First-principles data

1. V3IrN (Pm-3m, No. 221): r²SCAN atomic volume 12 Å³/atom
2. ScAuPd4 (F-43m, No. 216): HSE atomic volume 17 Å³/atom
3. La2Ni4ZnGa3 (P-4m2, No. 115), under uniaxial strain of -1.2% in the [110] direction: MACE-MPA-0 (machine-learned potential) atomic volume 18 Å³/atom
4. Ba2Cu4Sn3Bi (P-4m2, No. 115), biaxial ε_∥ = +1%, (100) plane: HSE atomic volume 25 Å³/atom
5. C6H5ClN2O2 (Pc, No. 7), P = 1.5 GPa: rVV10 atomic volume 10 Å³/atom; vs experiment: C6H5ClN2O2 (Pc) at ambient pressure: volume = 11.31 Å³/atom (293 K, diffraction)
6. La2Ga2In2O (I4/mmm, No. 139): SevenNet-l3i5 (machine-learned potential) atomic volume 24 Å³/atom
7. Sr2TaO4 (I4/mmm, No. 139): MACE-MPA-0 (machine-learned potential) atomic volume 15 Å³/atom
8. Ge13Sn3 (R3m): GGA-PBEsol atomic volume 25 Å³/atom
9. Ti5Al3 (Cmmm): r²SCAN atomic volume 16 Å³/atom
10. Cs2PtSb2 (Cmcm, No. 63): r²SCAN atomic volume 40 Å³/atom
11. chrysene (C18H12), P = 1.5 GPa: r²SCAN+D3(BJ) atomic volume 8 Å³/atom; vs experiment: C18H12 (C2/c) at ambient pressure: volume = 9.49 Å³/atom (125 K, diffraction)
12. Sr2MgPd4Sb3 (P-4m2), +1.2% biaxial strain in the (100) plane: PET-MAD-S 1.6 (machine-learned potential) atomic volume 23 Å³/atom
13. MgCuZn2O4 (I-42m, No. 121), P = 2 GPa: GGA-PBEsol atomic volume 12 Å³/atom
14. MnRhNiAl (Pmmm, No. 47): PET-OMat-S (machine-learned potential) atomic volume 13 Å³/atom
15. K2LiScBr6 (I4/m, No. 87): PET-OMat-S+D3(BJ) (machine-learned potential) atomic volume 29 Å³/atom
16. NaLiBeGeSe4 (I-4, No. 82), under uniaxial strain of -1% in the [001] direction: GGA-PBEsol atomic volume 23 Å³/atom